zirconium germanate [C2/m, No. 12]
functional: DFT (PBEsol)
volume: 13.0 Å^3/atom
experiment: ZrGeO4 (I41/a): volume = 10.41 Å³/atom (diffraction)

HP-clinoenstatite magnesium metasilicate, (100) biaxial strain, ε = +1%
functional: r2SCAN meta-GGA
remark: doubtful
hole effective mass (harmonic mean over directions): 2.779 m0

Zn2Cd6S7Se [P3m1]
functional: SevenNet-0 (machine-learned potential)
formation energy per atom: -0.65 eV atom⁻¹

Co7Ni [Fm-3m, No. 225]
functional: PBEsol+DMFT
max. long-lived d moment (PM state): 0.836 Bohr magnetons
maximum equal-time d-shell moment: 1.635 Bohr magnetons
quasiparticle mass enhancement factor m*/mb: 2.369